First-principles data

crystal; symmetry; case; theory; remark; result; expt.
CsLiHgS₂; I4̄m2; -; DFT-PBEsol; -; mean atomic volume 24.9 Å³ per atom; -
Ba2OsBiO6; R-3; at 6 GPa; r2SCAN+SOC; not the ground state; calculated VBM–CBM gap 0.68 eV; -
chalcopyrite ZnSnAs2; I-42d; +1% biaxial strain in the (001) plane; PET-MAD-S 1.6 (machine-learned potential); -; lowest zone-centre optic mode frequency (negative when imaginary) 72.44 cm⁻¹; -
Mn₂CoGe; F4̄3m; -; DFT (r2SCAN); "doubtful: the run may have ended in a false, metastable or unconverged electronic or spin state; without LO-TO splitting"; highest Γ-point phonon frequency 271 cm⁻¹; -
CuCNSe; P6₃mc; fixed CuCNS cell; PET-OMat-S (machine-learned potential); without LO-TO splitting; highest Γ-point phonon frequency 2238 cm⁻¹; -
Ta5C2Ge2Sn; R3m; -; DFT (r2SCAN); -; mean atomic volume 17.9 Å³ per atom; -
AlSiS₃; P3̄1m; -; PET-OMat-S+D3(BJ) (machine-learned potential); -; "second-order elastic constant C44 0.81 GPa; ν (Hill average) 0.315"; -
half-Heusler LuNiSb; F-43m; at 8 GPa; DFT-PBEsol; -; "lowest zone-centre optic mode frequency (negative when imaginary) 179.7 cm⁻¹; lattice thermal conductivity (κ_xx + κ_yy + κ_zz)/3 at 300 K 18.72 W/m-K; orientation-averaged phonon thermal conductivity at 300 K for isotopically pure material 19.00 W/m-K"; LuNiSb (F-43m) at ambient pressure: thermal conductivity 5.9 W/(m K) (polycrystal, 300 K, less the electrons' part, laser flash)